DFT results

Task: estimate the PET-OMat-S (machine-learned potential) result for LiAg in P4/mmm.
Answer: cell volume per atom 16 Å^3/atom
In experiments on LiAg (Pm-3m), the volume is 15.90 Å³/atom (diffraction).

Q: What does DFT-PBEsol give for a (100)-oriented surface of rutile CoF2 (thickness t = 9.2 Å)?
A: The highest spin magnetic moment among all atomic sites is 2.530 μB.

Q: What does DFT-PBE give for Ba4ZrTiSn2O12 in I4/mmm?
A: The ΔH_f is -2.7 eV/atom.

Q: What does DFT-PBE give for a (010)-oriented surface of Pt2Mo-type VNi2 in Immm (thickness t = 5.3 Å)?
A: The E_surf is 2.8 J/m².